Simulation summary

With optB86b-vdW+U, we obtain for lead iron tantalate (Fm-3m) (without spin polarization) (remark: doubtful: it includes the strain energy of another functional's geometry) a ΔE relative to the FM-initialized calculation of 2158 meV per Fe atom. Calculations on Fe4AsPCl2 (P4mm) (+2% biaxial strain parallel to (001)) with PBE+D3(BJ) yield a volume of 17.4 Å3/atom. With DFT-r2SCAN, we obtain for Zr3O (P6322) (remark: doubtful: the average over energy may be far from the value at the Fermi level itself, and can even change the other way) a density of states N(E) averaged over approximately EF ± 0.2 eV of 0.615 states/eV per atom. Calculations on alpha-quartz-type boron phosphate (+3% biaxial strain parallel to (0001)) with DFT-PBEsol yield a unit-cell edge length a of 4.628 Å, a c-axis length of 9.857 Å, a mass per unit volume of 2.882 g/cc, an average nearest-neighbor distance of 1.481 Å, a shortest B–neighbor distance in the first coordination shell of 1.470 Å and a longest B bond length in the first coordination shell of 1.471 Å. When BPO4 (high-pressure trigonal, quartz form, P3121) is measured, the density is 3.069 g/cm³ (X-ray density). When unstrained BPO4 (quartz type, P3121) is measured, a = 4.47, c = 9.926 Å (single crystal, rotating crystal and Weissenberg). With SevenNet-l3i5 (machine-learned potential), we obtain for Na2K2OCl2 (I4/mmm) a C44 of 6.29 GPa. Calculations on Ge3Si3N8 (Pm) (-1.5% biaxial strain parallel to (100)) with HSE06@PBE yield a computed Eg^dir of 5.006 eV. With MACE-MPA-0 (machine-learned potential), we obtain for AlIn5P6 (Cm) (ε = -3% along [001], all other strain components zero) an E(ε) − E(0) of 9.264 meV per atom and a uniaxial stress σ (positive in tension) of -3.955 GPa. With MACE-MPA-0 (machine-learned potential), we obtain for Pt3CoGe2Si2 (Pm) a volume of 15.1 Å3/atom. Calculations on Sn3Ge3Pb4 (Imm2) with DFT-PBE (remark: without LO-TO splitting) yield a top zone-centre optical mode of 204 1/cm. Calculations on NiCdAu3Se4 (P-43m) with DFT-PBE yield a magnetic moment per atom of 0.09 μB per atom. Calculations on PbV4O8 (C2/m) with PBE+U yield a magnetic moment per atom of 0.15 μB per atom. Calculations on calcium manganite (Pnma) with DFT-r2SCAN yield a highest spin magnetic moment among all atomic sites of 2.880 Bohr magnetons. In experiments on it, the ordered moment is 2.6 μB (for Mn).